DFT results

| Compound | Space group | System | Theory | Remark | Result | measured |
|---|---|---|---|---|---|---|
| ScInSi2O7 | C2 | neutral silicon vacancy, 33-site supercell | r²SCAN | - | total spin moment per cell 4 μ_B; largest local magnetic moment (spin contribution) 1.000 μ_B | - |
| Sb2SeTe2 | - | P substituting for Se in a sheet, 1 in 7 | PW91 | doubtful | E_vac − EF 5.01 eV | - |
| Hf3NbC4 | R-3m | - | PBE | - | formation energy per atom -0.90 eV/atom | - |
| PtNiGe (1 0 0) surface | Pmmn | 5.6 Å thick layer | vdW-DF-C09 | doubtful: it includes the strain energy of another functional's geometry | surface energy per unit area 1.82 J/m2 | - |
| ferroelectric orthorhombic hafnium(IV) oxide (1 0 0) surface | - | 10.5 Å thick layer | HSE06@PBE | - | theoretical Eg (direct) 5.957 eV | bulk HfO2 (monoclinic, P21/c): smallest direct gap 5.61 eV (powder, 300 K, diffuse reflectance) |
| CsRbClI | P4mm | - | HSE06@PBE | - | theoretical width of the largest electronic gap close to EF 5.064 eV; theoretical occupied-unoccupied gap 5.064 eV | - |
| NiGa2S4 | - | neutral Ni vacancy in a sheet, 28-atom cell | r²SCAN | - | out-of-plane distance between the outermost atoms 8.995 angstrom; mean outward NN displacement Δr around the defect 0.005 angstrom; maximum host-atom displacement Δr_max 0.079 angstrom | - |
| In3Ga2AlAs6 | P-4m2 | substitutional silicon impurity at the arsenic site (site 2 of 3), substitution level 1/12 | SevenNet-l3i5 (machine-learned potential) | - | energy of substitution 1.05 eV | - |
| θ-aluminum(III) oxide (1 0 0) surface | C2/m | 17.2 Å thick layer | HSE06@PBE | - | conduction band minimum below the vacuum level 2.01 eV | Al2O3 (amorphous): electron affinity 3 eV |
| BaCl2 | P-62m | - | HSE06@PBE | - | theoretical band gap 5.83 eV | - |
| LiCuGa2S4 | I-42m | neutral copper-on-gallium antisite defect, 32-site supercell | LDA | doubtful | total spin moment per cell 0.332 μ_B; largest local magnetic moment (spin contribution) 0.057 μ_B | - |
| boron nitride | Fmm2 | two-dimensional (2D) nanosheet, 2-layer stack | optB88-vdW | - | ionisation energy 6.00 eV | - |
| WO2 | - | (100) film, about 10 Å thick | PBEsol | - | E_vac − EF 5.94 eV | - |
| B2CTe | P3m1 | two-dimensional (2D) nanosheet, 1 layer thick | PBE+rVV10L | doubtful | E_vac − EF 3.09 eV | - |
| ThPd | Pnma | - | PET-MAD-S 1.6 (machine-learned potential) | - | bulk elastic modulus 103 GPa | - |
| WMo3SeTe7 | P3m1 | - | LDA | doubtful: it includes the strain energy of another functional's geometry | formation energy per atom -0.24 eV/atom | - |
| ordered CuCl0.5Br0.5 (0 1 0) surface | Pmc21 | 13.2 Å thick layer | SevenNet-0 (machine-learned potential) | - | surface energy per unit area -0.04 J/m2 | - |
| ordered Ta0.5Nb0.5Co3 | P-6m2 | neutral cobalt vacancy (site 2 of 2), 24-site supercell | optB88-vdW+U | - | density of states within about 0.4 eV of the Fermi energy 0.857 states/eV per atom | - |
| GeSiO4 | Cmmm | neutral Ge vacancy, under +1.6% of biaxial strain in the (001) plane ({001} on the underlying tetragonal axes), 24-atom cell, from the pure elements | LDA | doubtful: it includes the strain energy of another functional's geometry | defect formation energy 10.71 eV | - |
| ordered Ti0.5Zr0.5O2 | I-4m2 | - | PET-OMat-S (machine-learned potential) | - | V/N 13.1 Å³/atom | - |
| HfTiN2O | Cc | - | SevenNet-l3i5 (machine-learned potential) | - | bulk elastic modulus 207 GPa | - |
| beta-Nb2N | P-31m | B substituting for N (site 2 of 2), 11.1% B | PBE | - | density of states within about 0.4 eV of the Fermi energy 0.400 states/eV per atom | - |
| wurtzite InAs | P63mc | (10-10) surface, 14.9 Å film | PET-OMAD-S+D3(BJ) (machine-learned potential) | - | surface energy per unit area 0.71 J/m2 | InAs (F-43m): surface energy 0.43 J/m² (single crystal, (110) face, indentation) |
| Al3In5P2As2Sb4 | Cm | - | PET-OMat-S+D3(BJ) (machine-learned potential) | - | VRH shear modulus G 25.61 GPa; E_VRH 66.34 GPa; highest Γ-point phonon frequency of the simulation cell 352.8 1/cm; excess enthalpy over a mechanical mixture of Pm In4PAsSb2 and Pm Al4PAsSb2 21.96 meV atom⁻¹ | - |
| D022 TaAl3 | I4/mmm | (100) surface, 7.7 Å film | PBEsol | - | ⟨dNN⟩ 2.693 angstrom; vertical distance between the film's topmost and bottommost nuclei 5.821 angstrom; separation of the closest pair of atoms 2.657 angstrom | - |
| Mn2Fe3 | Fmmm | (010) surface, 7.8 Å film | PBEsol | - | E_vac − EF 4.96 eV | - |
| CoNi2Si6 (1 0 0) surface | I4/mmm | 5.7 Å thick layer | r²SCAN | - | theoretical band gap 0.00 eV | - |
| BiTeI | P3m1 | sheet, 1 layer | r2SCAN+D3(BJ) | doubtful | conduction band minimum below the vacuum level 3.94 eV | - |
| CSi5 | P3m1 | substitutional arsenic impurity at the silicon site (site 2 of 5), substitution level 1/20 | r²SCAN | - | density of states within about 0.4 eV of the Fermi energy 0.136 states/eV per atom | - |
| ordered Sn0.5Si0.5O2 (0 1 0) surface | Cmmm | 9.7 Å thick layer | PBE0@PBE | - | ionisation energy 8.68 eV | - |
| 1T-stannic selenide | - | - | HSE06 | - | theoretical band gap 0.94 eV | band gap 1.03 eV (n-type) |
| B20 PtAl | P213 | - | r²SCAN | - | density of states within about 0.2 eV of the Fermi energy 0.159 states/eV per atom | - |